Q: What does DFT-PBEsol give for CaB$_{4}$O$_{7}$ [#63] (biaxially strained by +2.4% in the (001) plane)?
A: The average volume per atom is 8.5 Å3/atom.

Task: estimate the DFT (r2SCAN) result for Ba2CuFeO3S [P4/nmm] (-3.6% biaxial strain in the (100) plane).
Answer: average volume per atom 16.0 Å3/atom

Task: estimate the BEEF-vdW result for Pd$_{8}$Ga$_{6}$SnGe [#146] (biaxially strained by -0.5% in the (0001) plane).
Answer: average volume per atom 16.1 Å3/atom

Q: What does HSE06+D3 give for C$_{6}$H$_{7}$FO$_{3}$ [#1]?
A: The average volume per atom is 8.3 Å3/atom.
In experiments on it, the volume is 8.39 Å³/atom (150 K, diffraction).